DFT results

Formula  Symmetry  Functional  Remark  Result  expt.
HoCoO3  Pnma  BEEF-vdW  4f levels left out  calculated band gap 0.48 eV  -
C40 TaSi2  -  BLYP  -  lattice constant a 4.897 Å; lattice constant c 6.652 Å  a = 4.773, c = 6.552 Å (CrSi2 type)
KTaO3  Pm-3m  revPBE  -  longitudinal speed of sound 7.09 km/s; transverse speed of sound 4.21 km/s; Debye temperature 583 K  Debye temperature = 311 K (single crystal)
monoclinic Cu2GeS3  Cc  r2SCAN-L  -  volume 18.5 Å³/atom  -
double perovskite Ba2MgWO6  Fm-3m, No. 225  HSEsol  the highest of several  LO phonon at Γ 732 cm⁻¹  -
LiV3O8  P21/m  LDA  without LO-TO splitting  highest zone-center phonon frequency 1051 cm-1  -
monoclinic NaBa2Cu3S5  C2/m, No. 12  r2SCAN  -  lattice constant a 16.525 Å; lattice constant b 5.517 Å; lattice constant c 10.392 Å  -
hexagonal CrH  -  rev-vdW-DF2  -  lattice constant a 2.661 Å; lattice constant c 4.325 Å  a = 2.719, c = 4.433 Å (powder, 8 K, neutron diffraction)
wurtzite BeO  P63mc  BEEF-vdW  -  bulk modulus 209 GPa  bulk modulus = 228 GPa
Ni2TaAl  Fm-3m  r2SCAN+D4  -  volume 13.0 Å³/atom  -
orthorhombic GeS  Pnma, No. 62  r2SCAN+rVV10  of the electrons alone, at long wavelengths  refractive index 3.27; birefringence 0.122  refractive index = 3.267 (at 589 nm)
Li2In2GeSe6  Cc  r2SCAN0  -  lattice constant a 12.812 Å; lattice constant b 7.509 Å; lattice constant c 12.732 Å; cell angle β 109.70 degrees  a = 12.723, b = 7.453, c = 12.67 Å (single crystal, 296 K, single-crystal diffraction, on the paper's own axes)